Compound & Space group & System & experimental value & Theory & Remark & Result \\
\hline
Rb5RhSeO2 & P4/mmm & - & - & DFT (PBEsol) & doubtful & hole mass (harmonic mean over directions) 3.254 m_e \\
Al$_{4}$MgLi & F-43m & - & - & MACE-MPA-0 (machine-learned potential) & - & longitudinal speed of sound in a polycrystal 6.368 km/s; transverse speed of sound in a polycrystal 3.436 km/s; elastic Debye temperature 430.8 K \\
Pt$_{4}$Zr$_{2}$HfGe$_{4}$ & Immm & on the lattice of HfZr2Ni4Ge4 & - & r²SCAN+rVV10 & - & computed band gap 0.00 eV \\
barium copper chromium arsenide BaCuCrAs2 & I-4m2 & 120-degree spiral spin configuration & - & WC & - & density of states within about 0.4 eV of the Fermi level 0.705 states/eV per atom; largest spin moment on one atom 2.780 μB; energy relative to the parallel start 275.0 meV per Cr atom \\
CaAt2 & P-3m1 & +3% biaxial strain in the (0001) plane, other dimensions held & - & HSE06+D3 & - & mean distance to the nearest neighbour 3.268 Å; shortest distance from At to its first shell of neighbours 3.268 Å; longest distance from At to its first shell of neighbours 3.268 Å \\
molybdenum(IV) oxide (MoO$_{2}$) & Pbcn & - & - & OFR2 & doubtful: it includes the strain energy of another functional's geometry & energy relative to the Pa-3 structure -211.5 meV/atom \\
RhIr$_{3}$La$_{2}$Ge$_{4}$ & P-4m2 & at 20 GPa & - & BLYP & doubtful: the k-mesh, or the interpolation on it, may be too coarse & density of states within about 0.2 eV of the Fermi level 0.530 states/eV per atom \\
Zn$_{6}$MgSe$_{5}$Te$_{2}$ & R3m & +0.8% biaxial strain in the (0001) plane & - & r2SCAN meta-GGA & - & mean electron mass 0.13 electron masses \\
Al$_{4}$RuCr$_{3}$ & P4/mmm & - & - & r²SCAN+rVV10 & - & energy of formation -0.30 eV per atom \\
TaMnNi5Rh & Pmmm & - & - & r2SCAN meta-GGA & - & computed band gap 0.00 eV \\
C$_{4}$H$_{20}$B$_{4}$I$_{2}$N$_{2}$O$_{6}$ & P-1 & at 3 GPa & - & rev-vdW-DF2 & doubtful & mean electron mass 7.33 electron masses \\
Sn$_{4}$LiKI$_{10}$ & I422 & - & - & DFT (PBEsol) & - & volume 34.9 Å³ per atom \\
C16H16N2O4 & P-1 & - & - & rVV10 & doubtful & hole mass (harmonic mean over directions) 2.845 m_e \\
Pt$_{3}$Co & I4/mmm & - & - & DFT-LDA & - & density of states within about 0.2 eV of the Fermi level 1.296 states/eV per atom; mean Fermi velocity 3.241 10⁵ m/s; spin polarisation near the Fermi level -16.80 %; shear modulus (Hill average) 107.7 GPa; Young's modulus (Hill average) 287.1 GPa; elastic constant C11 384.2 GPa \\
Au$_{2}$InSb & P4/mmm & +1% uniaxial strain along [100], other dimensions held & - & DFT-LDA & - & density of states within about 0.2 eV of the Fermi level 0.388 states/eV per atom; mean Fermi velocity 10.80 10⁵ m/s; energy relative to the unstrained cell 1.007 meV/atom; uniaxial stress, positive in tension 1.238 GPa \\
Pd5Ag2Sb & I4/mmm & - & - & DFT (PBEsol) & - & density of states within about 0.2 eV of the Fermi level 0.452 states/eV per atom; shear modulus (Hill average) 47.12 GPa; Young's modulus (Hill average) 129.1 GPa; elastic constant C11 214.6 GPa; elastic constant C12 128.3 GPa; elastic constant C13 152.7 GPa \\
modified spinel zinc orthosilicate & - & - & a = 5.74, b = 11.507, c = 8.396 Å (diffraction, on the paper's own axes), density 5.34 g/cm³ (beta (modified spinel)) & r2SCAN meta-GGA & - & lattice constant a 5.750 Å; lattice constant b 11.52 Å; lattice constant c 8.395 Å; density 5.326 g/cm³; mean distance to the nearest neighbour 1.792 Å; shortest distance from Si to its first shell of neighbours 1.638 Å \\
CdMg$_{2}$CaSe$_{4}$ & Fmmm & - & - & r2SCAN meta-GGA & doubtful & hole mass (harmonic mean over directions) 0.482 m_e \\
CoAlRu & Pmm2 & - & - & r2SCAN meta-GGA & not the ground state & volume 12.3 Å³ per atom \\
ZrHf$_{3}$O$_{8}$ & I-42m & +2% biaxial strain in the (001) plane & - & r2SCAN meta-GGA & - & mean electronic relative permittivity 4.840; long-wavelength refractive index (mean over directions) 2.200; birefringence (extraordinary less ordinary index) -0.156 \\
Mo$_{2}$V$_{3}$Zr$_{2}$ & R-3m & - & - & HSE06 hybrid DFT & doubtful: this method may have relaxed the cell to another structure than the given one & volume 16.1 Å³ per atom \\
FrK2Cu3Sb2 & R-3m & - & - & r2SCAN meta-GGA & - & computed band gap 1.30 eV \\
TaMnSr$_{2}$O$_{6}$ & Fm-3m & - & - & r2SCAN meta-GGA & - & computed band gap 0.00 eV \\
Zr4HfSiN2 & P-6m2 & -1.2% biaxial strain in the (0001) plane & - & HSE06 hybrid DFT & - & computed band gap 0.00 eV \\